[GGA-PBE] Ga2Ca (space group P63/mmc, #194): E_f = -0.52 eV atom⁻¹ [measured: formation enthalpy -116 kJ/mol (give or take 0.05, at 298 K, by liquid-gallium solution calorimetry)]
[r2SCAN+D3(BJ)] ordered Sb2Se1.5Te1.5 (space group C2/m, #12), ultrathin sheet, 2 layers thick: ionization potential (IP) = 5.06 eV
[PET-OMAD-S (machine-learned potential)] orthorhombic ScLaO3 (space group Pnma, #62), Sr incorporated on the La sublattice, substitution level 1/8: substitutional energy = 0.04 eV
[GGA-PBE] ordered Hf0.5Ti0.5Si2 (space group F222, #22), (110)-oriented surface, 8.5 Å thick film: average DOS within approximately ±0.2 eV of the Fermi level = 0.585 states/eV per atom
[PET-OMat-S (machine-learned potential)] Sc4AlInN6 (space group C2/m): mean atomic volume = 11.3 A^3/atom
[GGA-PBE] MgGeN2 (space group R3m, #160), (11-20)-oriented surface, 4.8 Å thick film: CBM depth below vacuum = 4.45 eV
[GGA-PBE] La2Ti2SiO9 (space group C2/m), neutral Si interstitial, 28-atom cell, from the pure elements (remark: doubtful: it includes the strain energy of another functional's geometry): E_f = 3.65 eV
[GGA-PBE] MoFeGe2 (space group P21, #4): E_f = -0.07 eV atom⁻¹
[HSE] AlInSc2O6 (space group R3, #146): calculated largest energy gap near the Fermi level = 5.527 eV, calculated HOMO-LUMO gap = 5.527 eV
[PBE+D3(BJ)] BiSbSe2Te (space group R-3m, #166): unit cell dimension a = 4.168 Å, c = 57.57 Å, calculated density = 7.089 g/cm^3, average nearest-neighbor distance = 2.907 Å, mean layer spacing = 9.595 Å
[r²SCAN] Zn3STe2 (space group P3m1, #156): mean atomic volume = 25.5 A^3/atom
[GGA-PBE] V4ScN5 (space group P4/mmm, #123) (remark: doubtful: it includes the strain energy of another functional's geometry): E_f = -0.55 eV atom⁻¹
[HSE] Sb2Se2Te (space group R3m, #160), ultrathin sheet, 2 layers thick (remark: doubtful): CBM depth below vacuum = 5.22 eV
[PBE+D3(BJ)] PtSnS2Se2 (space group P3m1, #156), neutral Sn on the S site (site 1 of 2), 24-atom supercell (remark: doubtful: the moment doesn't fit the electron count, so bands are partly filled on this k-mesh): net spin magnetic moment per cell = 0.543 μB, maximum site-projected spin moment = 0.039 μB
[LDA] In4P2AsSb (space group Pmm2, #25) (remark: doubtful): G_H = 28.22 GPa, VRH Young's modulus = 73.23 GPa, Poisson's ratio (Voigt–Reuss–Hill average) = 0.298, empirically predicted hardness H_V = 4.261 GPa, v_L (polycrystal) = 4.263 km s⁻¹, shear sound speed (polycrystalline) = 2.288 km s⁻¹
[PET-OMAD-S (machine-learned potential)] MoTiC (space group P3m1, #156): softest optical mode frequency at q = 0 (negative if unstable) = 183.1 cm⁻¹
[PBE+D3] monoclinic InSe (space group C2/m), sheet, 4 layers: CBM depth below vacuum = 4.20 eV [measured: InSe (layered, R3m): electron affinity 4.45 eV (few layers)]
[GGA-PBE] rocksalt HfC (space group Fm-3m, #225), (110)-oriented surface, 8.1 Å thick film: average DOS within approximately ±0.2 eV of the Fermi level = 0.414 states/eV per atom
[LDA] L21 Ni2MnGe, (110)-oriented surface, 8.2 Å thick film (remark: doubtful: it includes the strain energy of another functional's geometry): specific surface energy = 1.84 J/m^2
[GGA-PBEsol] ilmenite SnCdO3 (space group R-3, #148), (11-20)-oriented surface, 5.5 Å thick film: ionization potential (IP) = 6.72 eV
[HSE06@PBE] B1 BaO, (001)-oriented surface, 11.2 Å thick film: calculated minimum direct band gap = 3.457 eV [measured: bulk BaO (NaCl type, Fm-3m): smallest direct gap 3.98 eV (single crystal, 2 K, direct gap at X point)]
[HSE] MnNiCl4, sheet: CBM depth below vacuum = 4.00 eV
[GGA-PBE] CsI3 (space group Pnma, #62): calculated band gap = 1.87 eV [measured: band gap 1.79 eV (single crystal)]
[GGA-PBE] Ca2NCl (space group R-3m, #166), O incorporated on the N sublattice, substitution level 1/7: calculated largest energy gap near the Fermi level = 2.478 eV, calculated HOMO-LUMO gap = 0.000 eV